Calculated properties

compound; space group; system; theory; remark; result; observed
ScCo₄Si₂; No. 136; -; GGA-PBE; -; E_f -0.57 eV per atom; -
TaRu₂N₃; No. 164; at 9 GPa; GGA-PBE; doubtful; near-Fermi-level density of states (DOS, window half-width ≈ 0.2 eV) 0.301 states/eV per atom; -
Ga₃AlN₄; No. 6; +1.2% [010] uniaxial strain; GGA-PBEsol; -; "unit cell dimension a 5.131 Å; b-axis length 3.202 Å; unit-cell parameter c 5.455 Å; density 5.413 g/cc; average nearest-neighbor distance 1.921 Å; shortest N–neighbor distance in the first coordination shell 1.896 Å"; -
Al3AsSb2; P3m1; -2% biaxial strain in the (10-10) plane; GGA-PBEsol; -; "hole conductivity effective mass (directional harmonic mean) 0.188 m_0; energy relative to the unstrained structure 8.056 meV/atom; mean biaxial stress (tension positive) -2.385 GPa"; -
ZrGe; No. 225; -; r²SCAN; -; E_f -0.85 eV per atom; -
NiAs-type SnCu; P63/mmc; -3% uniaxial strain along [0001]; GGA-PBE; -; "near-Fermi-level density of states (DOS, window half-width ≈ 0.2 eV) 0.315 states/eV per atom; average electron speed at the Fermi level 11.74 10⁵ m/s"; -
2H-ZnS; -; -; GGA-PBE; -; hole conductivity effective mass (directional harmonic mean) 0.426 m_0; hole mass 1.4 m_e (along c, top)
BaPbSn₂O₆; No. 123; -; LDA; without LO-TO splitting; highest Γ-point phonon frequency 743 cm⁻¹; -
GeScSbSe₂Te₂; No. 119; ε = +2.4% along [001], all other strain components zero; r²SCAN; doubtful; near-Fermi-level density of states (DOS, window half-width ≈ 0.2 eV) 0.125 states/eV per atom; -
SnPt₂ReS₈; No. 8; -; LDA; -; "near-Fermi-level density of states (DOS, window half-width ≈ 0.4 eV) 0.357 states/eV per atom; spin polarization around the Fermi energy 5.57 %; maximum local spin moment 0.386 Bohr magnetons"; -
YScGa₄N₆; No. 8; -; r²SCAN; -; average volume per atom 12.8 Å³/atom; -
CoPtCu; No. 156; +4.5% equibiaxial strain in (0001); GGA-PBE; -; "near-Fermi-level density of states (DOS, window half-width ≈ 0.2 eV) 1.138 states/eV per atom; average electron speed at the Fermi level 2.992 10⁵ m/s; spin polarization around the Fermi energy -65.56 %; maximum local spin moment 1.838 Bohr magnetons; energy relative to the unstrained structure 55.52 meV/atom; mean biaxial stress (tension positive) 13.07 GPa"; -